Q: What does PET-OMAD-S+D3(BJ) (machine-learned potential) give for RbKBaSrCl6 (space group R3, no. 146) (remark: without LO-TO splitting)?
A: The top zone-centre optical mode is 231 cm⁻¹.

Q: What does r2SCAN give for Nb4Ni4SiGe3 (space group I4mm, no. 107) (+1.5% [110] uniaxial strain) (remark: without LO-TO splitting)?
A: The top zone-centre optical mode is 395 cm⁻¹.

Q: What does PET-MAD-S 1.6 (machine-learned potential) give for PdGeTe (space group Pmn21, no. 31) (remark: without LO-TO splitting)?
A: The top zone-centre optical mode is 220 cm⁻¹.

Task: estimate the PBEsol result for InLaTe2 (space group R3m, no. 160) (remark: without LO-TO splitting).
Answer: top zone-centre optical mode 132 cm⁻¹

Task: estimate the MACE-MPA-0+D3(BJ) (machine-learned potential) result for In4AlP5 (space group I-4m2, no. 119) (remark: without LO-TO splitting).
Answer: top zone-centre optical mode 401 cm⁻¹

Q: What does HSE06 give for NbAu4 (space group I4/m) (-0.8% uniaxial strain along [001]) (remark: without LO-TO splitting)?
A: The top zone-centre optical mode is 164 cm⁻¹.

Task: estimate the WC result for SrInBi (space group P3m1, no. 156) (remark: without LO-TO splitting).
Answer: top zone-centre optical mode 123 cm⁻¹

Q: What does PBEsol give for RbKS5 (space group Cm, no. 8) (at 3 GPa) (remark: without LO-TO splitting)?
A: The top zone-centre optical mode is 475 cm⁻¹.

Q: What does r2SCAN+D3(BJ) give for CBrN (space group Pmmn, no. 59) (at 8 GPa) (remark: without LO-TO splitting)?
A: The top zone-centre optical mode is 2267 cm⁻¹.
In experiments on CBrN (Pmmn) at ambient pressure, the highest zone-centre phonon is 2190 cm⁻¹ (polycrystal, 78 K, Raman).

Q: What does LDA give for HfZr3N (space group Pm-3m) (remark: without LO-TO splitting)?
A: The top zone-centre optical mode is 512 cm⁻¹.

Task: estimate the PET-OMat-S (machine-learned potential) result for CuNi4Al5 (space group P4/mmm, no. 123) (remark: without LO-TO splitting).
Answer: top zone-centre optical mode 358 cm⁻¹

Q: What does PET-MAD-S 1.6 (machine-learned potential) give for SrPbP (space group P4/nmm, no. 129) (at 3 GPa) (remark: without LO-TO splitting)?
A: The top zone-centre optical mode is 338 cm⁻¹.

Q: What does PET-OMAD-S (machine-learned potential) give for MgTiIrZn (space group F-43m, no. 216) (remark: without LO-TO splitting)?
A: The top zone-centre optical mode is 318 cm⁻¹.

Q: What does PET-OMAD-S (machine-learned potential) give for NaLiBe2P2 (space group P-3m1, no. 164) (remark: without LO-TO splitting)?
A: The top zone-centre optical mode is 662 cm⁻¹.

Q: What does PBEsol give for SrGaSn3 (space group I4mm, no. 107) (remark: without LO-TO splitting)?
A: The top zone-centre optical mode is 184 cm⁻¹.

Task: estimate the optPBE-vdW result for YZnP (space group P-6m2, no. 187) (remark: without LO-TO splitting).
Answer: top zone-centre optical mode 309 cm⁻¹

Task: estimate the PET-MAD-S 1.6 (machine-learned potential) result for ScSeF (space group P4/nmm) (remark: without LO-TO splitting).
Answer: top zone-centre optical mode 349 cm⁻¹

Task: estimate the SevenNet-0 (machine-learned potential) result for Lu2BiAsO8 (space group C2, no. 5) (remark: without LO-TO splitting).
Answer: top zone-centre optical mode 717 cm⁻¹

Q: What does r2SCAN+D3(BJ) give for TlNbO4 (space group P2/c, no. 13) (remark: without LO-TO splitting)?
A: The top zone-centre optical mode is 783 cm⁻¹.

Q: What does r2SCAN give for Zn5S2SeTe2 (space group R3m, no. 160) (remark: without LO-TO splitting)?
A: The top zone-centre optical mode is 327 cm⁻¹.

Q: What does PET-OMAD-S (machine-learned potential) give for Al4NPAs2 (space group P-4m2, no. 115) (remark: without LO-TO splitting)?
A: The top zone-centre optical mode is 496 cm⁻¹.

Q: What does HSE06 give for CaAuInGa (space group C2/m, no. 12) (remark: without LO-TO splitting)?
A: The top zone-centre optical mode is 200 cm⁻¹.

Q: What does PBEsol give for ZrAuZn4 (space group P6/mmm, no. 191) (remark: without LO-TO splitting)?
A: The top zone-centre optical mode is 228 cm⁻¹.

Q: What does PBEsol give for CaLa2AuAl3Ge2 (space group Amm2, no. 38) (remark: without LO-TO splitting)?
A: The top zone-centre optical mode is 283 cm⁻¹.